1. InCl, sheet, on the lattice of InBr: DFT (PBE) electron effective mass 0.37 electron masses
2. CuIn2SnO6 (copper indium tin oxide) (space group P-6m2), under an applied pressure of 10 GPa: DFT (PBEsol) theoretical band gap 0.00 eV
3. In2Al2PSb3 (space group Pmm2): MACE-MPA-0+D3(BJ) (machine-learned potential) volume 29.0 Å³ per atom
4. AuInSe2 (gold indium selenide), 2D sheet: r2SCAN meta-GGA (remark: doubtful) work function 4.46 eV
5. rock-salt ZnTe (space group Fm-3m): r2SCAN meta-GGA density of states within about 0.2 eV of the Fermi level 0.420 states/eV per atom, mean Fermi velocity 6.417 10⁵ m/s
6. KNbO3 (potassium niobium oxide) (space group Amm2): PBE0@PBE theoretical smallest direct gap 5.296 eV
7. Ti4AlN3 (space group P63/mmc), +2% biaxial strain in the (0001) plane: GFN1-xTB (tight binding) energy relative to the unstrained cell 9.055 meV/atom, mean in-plane stress, positive in tension 6.707 GPa
8. Cr3AlB4 (space group Pmmm): DFT-LDA formation energy -0.51 eV per atom
9. InGaNSb (space group P3m1): r2SCAN meta-GGA (remark: doubtful) mean Fermi velocity 4.416 10⁵ m/s
10. Tl-Sr-Hg compound TlSrHg2 (space group Fm-3m), fixed NaSrHg2 cell: DFT-LDA density of states within about 0.2 eV of the Fermi level 0.447 states/eV per atom, mean Fermi velocity 9.726 10⁵ m/s
11. BaH2 (space group Fm-3m): r2SCAN meta-GGA theoretical band gap 1.52 eV
12. ZrWSe5 (zirconium tungsten selenide) (space group I4mm), under an applied pressure of 1.5 GPa: MACE-MPA-0 (machine-learned potential) volume 39.7 Å³ per atom
13. Pt3Zn3Sn2 (space group Pm): BLYP (remark: doubtful: it relaxed to a cell whose proportions differ from the given one's by over 8%) density of states within about 0.2 eV of the Fermi level 0.331 states/eV per atom
14. CsCoAs3O9 (space group P1): PBE+U volume 16.6 Å³ per atom
15. wurtzite AlP (space group P63mc): DFT (PBE) density 2.307 g/cm³, mean distance to the nearest neighbour 2.382 Å, lattice constant a 3.886 Å, lattice constant c 6.380 Å, mean distance from the Al site to its 4 nearest neighbours 2.384 Å; vs lab value: AlP (zincblende, F-43m): density 2.401 g/cm³
16. NbCr2RuCN (space group Pm), (001) in-plane biaxial strain of +2%: SevenNet-0 (machine-learned potential) (remark: doubtful: it relaxed to a cell whose proportions differ from the given one's by over 8%) energy relative to the unstrained cell 4.787 meV/atom, mean in-plane stress, positive in tension 2.567 GPa
17. diamond-structure Pb (space group Fd-3m): r²SCAN+rVV10 bulk modulus 32 GPa; vs lab value: Pb (Fm-3m): bulk modulus 45.8 GPa (cast)
18. LaScO3 (lanthanum scandium oxide) (space group P2/m): DFT (PBEsol) lowest optical phonon at the zone centre (negative if imaginary) -148.5 cm⁻¹
19. NbCrSi (niobium chromium silicide) (space group P-62m), uniaxially strained by +0.8% along [11-20]: DFT (PBE) mean transverse strain -0.243 %
20. Ga8P3As5 (space group P2), uniaxially strained by -2.25% along [100]: r2SCAN meta-GGA (remark: doubtful) electron effective mass 0.17 electron masses
21. fcc Co: RPBE elastic constant C12 152.0 GPa, elastic constant C44 131.4 GPa, largest spin moment on one atom 1.683 μB, Poisson's ratio (Hill average) 0.289, longitudinal speed of sound in a polycrystal 5.957 km/s, transverse speed of sound in a polycrystal 3.242 km/s; vs lab value: C12 160 GPa (298 K), C44 92 GPa (298 K), Poisson's ratio 0.337 (β (fcc), 298 K); Co (P63/mmc): longitudinal speed of sound 5.88 km/s (293 K), transverse speed of sound 3.049 km/s (298 K); Co (cubic close-packed (fcc), nanocrystalline, Fm-3m): ordered moment 1.8 μB (film, 21.6 nm, for Co, 300 K, SQUID magnetometry)
22. BaPbZr2O6 (barium lead zirconium oxide) (space group Amm2): DFT (PBEsol) formation energy -2.98 eV per atom
23. CdZnSeS (space group Pmm2), -2% biaxial strain in the (001) plane: DFT (PBE) energy relative to the unstrained cell 4.199 meV/atom, mean in-plane stress, positive in tension -1.268 GPa
24. Sn2HfTiO6 (space group I4mm), on the lattice of Pb2HfTiO6: DFT (PBE) theoretical band gap 1.51 eV
25. MoReTe4 (space group P-6m2), at 3 GPa: DFT (PBE) spin polarisation near the Fermi level 55.78 %, largest spin moment on one atom 0.831 μB
26. Ge2Sb2Te5 (space group Cm), uniaxially strained by +3% along [001]: DFT (PBE) energy relative to the unstrained cell 4.050 meV/atom, uniaxial stress, positive in tension 1.234 GPa
27. HfGe2SiO8 (space group C2/m): SevenNet-0+D3(BJ) (machine-learned potential) volume 9.8 Å³ per atom
28. In2AlSbAs2 (space group P3m1): DFT (PBEsol) formation energy -0.17 eV per atom
29. Mg2PBr (space group R3m): r2SCAN meta-GGA (remark: doubtful: it includes the strain energy of another functional's geometry) formation energy -0.94 eV per atom
30. hexagonal Na3Sb, uniaxial [1-100] strain of +3%, laterally clamped: DFT (PBEsol) mean distance to the nearest neighbour 3.115 Å, shortest distance from Sb to its first shell of neighbours 3.097 Å, longest distance from Sb to its first shell of neighbours 3.573 Å
31. VMo3Ge4Si4 (space group Imm2), (001) in-plane biaxial strain of +1.2%: DFT (PBE) volume 14.6 Å³ per atom
32. SnO (space group Pmn21): DFT-LDA (remark: doubtful: it includes the strain energy of another functional's geometry) formation energy -1.47 eV per atom; vs lab value: SnO (romarchite, P4/nmm): formation enthalpy -285.8 kJ/mol